Simulation summary

1. CdZn4SSe4 (Imm2, No. 44), [001], [100] shear strain component = +3.6%: GGA-PBEsol calculated direct gap Eg,dir 1.055 eV
2. titania (P42/nmc, No. 137), lattice parameters set to ZrO2 values: r2SCAN+rVV10 calculated direct gap Eg,dir 2.405 eV; vs expt.: unstrained TiO2 (anatase, I41/amd): smallest direct gap 3.5 eV
3. silicon dioxide (Pna21, No. 33), +3% equibiaxial strain in (001), other strain components zero: vdW-DF2 calculated direct gap Eg,dir 5.545 eV; vs expt.: unstrained SiO2 (P42/mnm): optical gap 8.75 eV (single crystal, 290 K, optical absorption threshold)
4. cubic perovskite strontium titanium oxide: GW (G0W0@PBE) calculated direct gap Eg,dir 3.766 eV; vs expt.: smallest direct gap 3.85 eV (spectroscopic ellipsometry at room temperature)